Calculated properties

Crystal  Space group  Case  Theory  Volume per atom [Å^3/atom]  measured
CsCuHgSiS<sub>4</sub>  I2<sub>1</sub>2<sub>1</sub>2<sub>1</sub>, No. 24  -  HSE06 hybrid DFT  31.4  -
Ti<sub>2</sub>V<sub>2</sub>AlC<sub>3</sub> MAX phase  -  -  r2SCAN meta-GGA  11.1  -
BeAl2ThN4  I-42m  -  r2SCAN meta-GGA  11.8  -
Cs4K3Mg6F19  I4/mmm  -  r2SCAN+rVV10  14.3  -
CdIn<sub>2</sub>GeN<sub>4</sub>  I-4, No. 82  -  r2SCAN+rVV10  14.2  -
Ba4Cu3O6(O2)  Cmcm  -  r2SCAN meta-GGA  16.5  -
Hg2Zn2Ti9N8  R-3m  no spin  r2SCAN meta-GGA  11.5  -
ordered K<sub>2</sub>W<sub>1.5</sub>Mo<sub>1.5</sub>O<sub>10</sub>  P2<sub>1</sub>, No. 4  -  r2SCAN+U+rVV10  14.5  -
Ca<sub>3</sub>MgS<sub>4</sub> (calcium magnesium sulfide)  Cmmm, No. 65  -  r2SCAN meta-GGA  21.7  -
Li<sub>5</sub>Ta<sub>6</sub>Se<sub>12</sub> (lithium tantalum selenide)  P-31m, No. 162  -  r2SCAN meta-GGA  18.8  -
Li<sub>5</sub>Ag<sub>15</sub>Po<sub>3</sub>  P-3, No. 147  -  r2SCAN meta-GGA  21.1  -
intermetallic Zr<sub>2</sub>Ni<sub>7</sub>  C2/m, No. 12  -  r2SCAN meta-GGA  12.6  volume 12.76 Å³/atom (diffraction)
Zn<sub>12</sub>Sn<sub>5</sub>Si<sub>7</sub>N<sub>24</sub>  P1, No. 1  -  r2SCAN meta-GGA  11.5  -
SrRh3O6  P21/m  -  r2SCAN meta-GGA  13.9  -
orthorhombic LaMnO<sub>3</sub>  -  -  HSE06 hybrid DFT  12.3  volume 12.12 Å³/atom (diffraction)
Ta5Nb7  Cmmm  -  r2SCAN meta-GGA  18.0  -
HfS<sub>2</sub> (hafnium sulfide)  P6<sub>3</sub>mc, No. 186  -  r2SCAN+D4  23.1  -
Th<sub>3</sub>W<sub>4</sub>N<sub>12</sub> (thorium tungsten nitride)  Amm2, No. 38  -  r2SCAN meta-GGA  13.3  -
Li<sub>2</sub>SrBr<sub>4</sub> (lithium strontium bromide)  Cmc2<sub>1</sub>, No. 36  -  r2SCAN meta-GGA  25.7  -
NaW<sub>3</sub>CN<sub>3</sub>  P-3m1, No. 164  -  r2SCAN meta-GGA  10.5  -
Bi<sub>23</sub>MoSbAs<sub>7</sub>Te<sub>24</sub>  Cm, No. 8  -  r2SCAN+rVV10  33.7  -
NiTi3O8  Cmmm  -  r2SCAN+U  10.0  -
Sr<sub>3</sub>Al<sub>2</sub>P<sub>4</sub> (strontium aluminum phosphide)  C2/c, No. 15  -  r2SCAN meta-GGA  24.9  -
Ti2Ir2SnTe  P-4m2  -  r2SCAN meta-GGA  19.4  -
Sc2W7  I4/mmm  -  r2SCAN+rVV10  17.4  -
KLiO (potassium lithium oxide)  P6<sub>3</sub>/mmc, No. 194  -  HSE06 hybrid DFT  13.7  -
Mo<sub>2</sub>N<sub>3</sub> (molybdenum nitride)  P6<sub>3</sub>/mcm, No. 193  -  r2SCAN meta-GGA  10.0  -
intermetallic Dy<sub>5</sub>Lu<sub>3</sub>Ir<sub>2</sub>In<sub>2</sub>  F-43m, No. 216  -  DFT (PBEsol)  24.8  -
ordered Zr<sub>0.75</sub>Ti<sub>0.25</sub>N  R-3m, No. 166  -  r2SCAN meta-GGA  11.4  -
Rb<sub>2</sub>HgH<sub>4</sub> (rubidium mercury hydride)  Fddd, No. 70  -  r2SCANh  21.9  -
Mg<sub>2</sub>Zr<sub>6</sub>N<sub>9</sub> (magnesium zirconium nitride)  C2/m, No. 12  -  r2SCAN meta-GGA  12.4  -
Ba2Zr3Ir7Pt2Al5  Amm2  -  r2SCAN meta-GGA  18.3  -